r2SCAN predicts that HfNb2C3 (P-3m1) has an E_f of -0.80 eV/atom.
r2SCAN+rVV10 predicts that IrRu5 (P-62m) has an E_f of -0.04 eV/atom.
r2SCAN+U+rVV10 predicts that orthorhombic perovskite CaMnO3 has an E_f of -2.56 eV/atom. Measurements on it find a formation enthalpy of -2.566 eV/atom (powder).
r2SCAN gives GaSb3SnZn (I-42d) an E_f of -0.15 eV/atom.
r2SCAN gives In3Mg2Y (Cmmm) an E_f of -0.38 eV/atom.
r2SCAN+rVV10 predicts that Ag2GeS2Te (Cmc21) has an E_f of -0.19 eV/atom.
r2SCAN gives Nb3P (Pm-3n) an E_f of -0.50 eV/atom.
vdW-DF-cx predicts that Ga2Mg3Sr (P6/mmm) has an E_f of -0.23 eV/atom.
r2SCAN gives YPaO4 (I41/amd) an E_f of -4.02 eV/atom.
r2SCAN+rVV10 predicts that AsCuIn2Te2 (Cm) has an E_f of -0.32 eV/atom.
r2SCAN gives AgRbSn (I4/mmm) an E_f of -0.19 eV/atom.
r2SCAN predicts that Ag5Zn4 (I4/mmm) has an E_f of -0.02 eV/atom.